Calculated properties

Q: What does HSE06 give for the (001) surface of ε-Cu3Sn (space group Pmmn) (4.8 Å film)?
A: The theoretical electronic band gap is 0.00 eV.
Experimentally, bulk Cu3Sn (Cmcm) has a band gap of 0 eV (metallic, no gap).

Q: What does rVV10 give for substitutional Br on the Te site (site 1 of 3) in In4 S1 Se2 Te3 (space group Cm, no. 8) (1 in every 9 substituted)?
A: The substitution energy E$_{sub}$ is -1.50 eV.

Task: estimate the r2SCAN result for substitutional Al on the Mg site in In1 Mg1 Rh4 Zn2 (space group P4/mmm, no. 123) (1 in every 4 substituted).
Answer: lattice parameter a 4.327 angstrom, c-axis length 6.126 angstrom, mean distance between the dopant and its 8 nearest neighbours 2.569 angstrom and lattice volume change on a per-atom basis -0.603 %

Task: estimate the PET-OMAD-S (machine-learned potential) result for a sheet of S6 Ta1 W2 (space group Cm, no. 8) (1 monolayer) (remark: doubtful: it includes the strain energy of another functional's geometry).
Answer: formation energy from the elements -0.98 eV atom⁻¹

Task: estimate the PBEsol result for Al3 Ga1 In6 P10 (space group C2, no. 5) (remark: doubtful: it relaxed to a cell whose proportions differ from the given one's by over 8%).
Answer: mean atomic volume 23.3 A^3/atom

Task: estimate the PET-OMat-S (machine-learned potential) result for Ni1 Pt8 (space group I4/mmm, no. 139).
Answer: elastic stiffness constant C$_{44}$ 75.90 GPa, VRH Poisson's ratio 0.391, polycrystalline P-wave velocity 3.891 km/s, v$_t$ (polycrystal) 1.647 km/s and θ$_D$ from the mean sound velocity 224.1 K

Task: estimate the PBEsol result for a neutral Ni-on-B antisite in CaLaPt2Ni6B2 (space group P6/mmm) (36-atom cell, from the pure elements).
Answer: E$_{form}$ 3.16 eV

Q: What does PBEsol+SOC give for a (110) film of Ca1 La1 S2 (around 12 Å thick, {100} surface in the parent cubic setting, substitutional Pb on the outermost Ca sites)?
A: The density of states within about 0.2 eV of the Fermi energy is 0.468 states/eV per atom.

Task: estimate the HSE06 result for Te substituting for S (site 2 of 3) in Pb2Cd6S3Se5 (space group Cm) (1 in 6).
Answer: theoretical width of the largest electronic gap close to E$_F$ 0.963 eV and theoretical E$_{LUMO}$ − E$_{HOMO}$ 0.963 eV

Task: estimate the optB88-vdW result for the B4 Hf1 Zr1(11-20) surface (space group P6/mmm, no. 191) (film thickness 6.3 Å).
Answer: vacuum work function 4.43 eV

Task: estimate the PBEsol result for the C2 Ge1 S1 Zr4(11-20) surface (space group P-6m2, no. 187) (film thickness 6.7 Å).
Answer: density of states within about 0.2 eV of the Fermi energy 0.610 states/eV per atom

Task: estimate the HSE06 result for a neutral Pt vacancy (5-fold site) in Sr2Pt3Ga4Sn (space group P-4m2) (30-atom cell, from the pure elements) (remark: doubtful: it includes the strain energy of another functional's geometry).
Answer: E$_{form}$ 2.39 eV